{"formula": "CsRbPtCl6", "sg": "F-43m", "xc": "DFT (PBE)", "volume per atom [A^3/atom]": 31.2}
{"formula": "trigonal Te", "sg": "P3121", "case": "+2% [11-20] uniaxial strain", "xc": "PBE+D3", "volume per atom [A^3/atom]": 34.1, "experiment": "unstrained Te (P3121): volume = 33.99 Å³/atom (diffraction)"}